Computed values

When monoclinic Ba1 O4 Sb2 (No. 12) is calculated with HSE, the theoretical minimum direct energy gap is 4.31 eV.
When orthorhombic Bi3 Cl2 O4 Tl1 (No. 38) is calculated with HSE, the theoretical minimum direct energy gap is 2.78 eV.
When rhombohedral As1 Bi7 Ca12 Ge12 O48 (No. 148) is calculated with r²SCANh, the theoretical minimum direct energy gap is 3.85 eV, the bandgap calculated with spin–orbit coupling (SOC) is 3.47 eV, the mass density is 5.66 g/cc and the energy above the lowest-energy combination of other phases is 62 meV/atom.
Experimentally, K1 La1 O4 Ti1 (P4/nmm) has a band gap of 4.09 eV (powder). When tetragonal K1 La1 O4 Ti1 (No. 129) is calculated with HSE, the theoretical minimum direct energy gap is 4.26 eV, the bandgap calculated with spin–orbit coupling (SOC) is 4.12 eV, the mass density is 4.86 g/cc and the energy above the lowest-energy combination of other phases is -10 meV/atom.
When rhombohedral Cd1 K4 P2 (No. 166) is calculated with HSE, the theoretical minimum direct energy gap is 1.56 eV and the bandgap calculated with spin–orbit coupling (SOC) is 1.47 eV.
In experiments on MgGeO3 (Pbca), the optical gap is 5.68 eV (polycrystal, 295 K, diffuse reflectance). We ran r²SCAN on magnesium metagermanate ilmenite and found that its theoretical minimum direct energy gap is 5.00 eV.
Experiment gives Y4Al2O9 (P21/c) a density of 4.497 g/cm³ (ceramic, 99.5% dense, spark plasma sintered at 1800 C, Archimedes). We ran HSE on YAM (yttrium aluminium monoclinic) and found that its theoretical minimum direct energy gap is 6.09 eV, its bandgap calculated with spin–orbit coupling (SOC) is 6.04 eV, its mass density is 4.53 g/cc and its energy above the lowest-energy combination of other phases is 13 meV/atom.
Experimentally, Ag2MoO4 (Fd-3m) has an optical gap of 3.38 eV (the highest of five samples, the lowest being 3.30 eV, at an unstated temperature, by diffuse reflectance, on a powder). We ran HSE on Ag2MoO4 (Fd-3m) and found that its theoretical minimum direct energy gap is 3.59 eV.
We ran HSE on melilite-type Ba₂CoSi₂O₇ and found that its theoretical minimum direct energy gap is 4.73 eV.
When tetragonal N11 Si6 Y3 (No. 100) is calculated with HSE, the theoretical minimum direct energy gap is 4.34 eV and the bandgap calculated with spin–orbit coupling (SOC) is 4.29 eV.
We ran HSE on monoclinic Cu2 Mg1 S3 Se1 Si1 (No. 8) and found that its theoretical minimum direct energy gap is 2.71 eV and its bandgap calculated with spin–orbit coupling (SOC) is 2.70 eV.
When cubic strontium metasilicate (No. 221) is calculated with HSE, the theoretical minimum direct energy gap is 5.52 eV.